According to DFT (PBE), Al2InGaO6 (space group R3, #146) (remark: doubtful: it includes the strain energy of another functional's geometry) has a heat of formation of -2.25 eV per atom. According to DFT (PBEsol), GeZnO2 (space group P3m1) (at 10 GPa) has a cell length a of 3.022 Å, a lattice constant c of 18.31 Å, a crystal density of 5.849 g/cm3, a mean NN distance of 1.971 Å and an average distance from the Ge site to its 4 nearest neighbors of 2.127 Å. According to SevenNet-0+D3(BJ) (machine-learned potential), Ba2ZrTiO6 (space group Fm-3m) has an energy relative to the P4/mmm phase of -13.20 meV per atom. At the PET-MAD-S 1.6+D3(BJ) (machine-learned potential) level, pyrite-type tin dioxide (space group Pa-3, #205) shows a longitudinal sound speed in the polycrystalline material of 7.144 km/s, an isotropic aggregate VS of 3.950 km/s and an elastic Debye temperature θD of 589.8 K. In experiments on SnO2 (P42/mnm), the transverse speed of sound is 3.81 km/s and the Debye temperature is 555 K (single crystal, from elastic constants, from ultrasonic elastic constants). In experiments on SnO2 (rutile, P42/mnm), the longitudinal speed of sound is 6.91 km/s (polycrystal). According to PBE+D4, β-copper(I) chloride (-2% uniaxial strain along [11-20]) has an atomic volume of 19.0 Å^3/atom. Measurements on unstrained CuCl (P63mc) find a volume of 21.25 Å³/atom (diffraction). At the DFT (PBEsol) level, a sheet of TiSn3S8 (on the lattice of ZrSn3S8) shows an E_vac − E_CBM of 6.03 eV. According to SevenNet-l3i5 (machine-learned potential), TaNS (space group C2/m, #12) (remark: doubtful: it relaxed to a cell whose proportions differ from the given one's by over 8%) has a lowest q = 0 optical phonon frequency ν_opt (minus sign if imaginary) of 30.81 cm-1. At the DFT (PBE) level, GeSb2Se2Te2 (space group I-4m2, #119) shows an atomic volume of 29.1 Å^3/atom. According to DFT (PBE), Cs3K3O2Br2 (space group Fmmm, #69) has a heat of formation of -1.32 eV per atom. At the optB88-vdW level, YScGa2N4 (space group R3m, #160) (remark: doubtful: it includes the strain energy of another functional's geometry) shows a heat of formation of -1.06 eV per atom. At the WC level, AgLiSe (space group P4/mmm, #123) shows a D(E) averaged from about 0.2 eV below to about 0.2 eV above EF of 0.180 states/eV per atom and an average vF of 4.932 10⁵ m/s. According to r2SCAN+rVV10, Ga2NP (space group P-3m1, #164) has a heat of formation of 0.28 eV per atom.